DFT results

Li4BaCd in R-3m
functional: r²SCAN+rVV10
calculated bandgap energy: 0.00 eV

VO (vanadium monoxide) in Pmmn, #59
functional: DFT-HSE06
calculated bandgap energy: 3.32 eV

SnS2 (tin disulfide) in R-3m, #166
functional: DFT-HSE06
calculated bandgap energy: 1.96 eV
lab value: SnS2 (P-3m1): band gap = 2.1 eV (n-type)

BiOBr (bismuth oxybromide) in Pnma, #62
functional: HSE06+D3
calculated bandgap energy: 3.64 eV
lab value: BiOBr (phase not stated): band gap = 2.73 eV (pristine photocatalyst)

RbSnAs in P6_3mc, #186
functional: G0W0 with spin-orbit coupling
calculated bandgap energy: 1.12 eV

BaAg2Bi2 in I4/mmm, #139
functional: DFT-r2SCAN
calculated bandgap energy: 0.00 eV

Ba2BiInS5 in Cmc21
functional: DD-RSH-CAM with spin-orbit coupling
calculated bandgap energy: 2.40 eV
lab value: band gap = 1.55 eV (UV-vis-NIR optical absorption)

Tl2Cu2ThTe4 in C2/m, #12
functional: DFT-HSE06
calculated bandgap energy: 1.04 eV

Li3HS in P4/mbm, #127
functional: r²SCAN+rVV10
calculated bandgap energy: 4.71 eV

Cs3PdF5 in P4/mbm
functional: r²SCAN+rVV10
calculated bandgap energy: 2.81 eV

GaH2(NH2) in Amm2, #38
functional: HSE06+D3
calculated bandgap energy: 4.46 eV

Y2HgS4 in Fd-3m, #227
functional: DFT-HSE06
calculated bandgap energy: 1.25 eV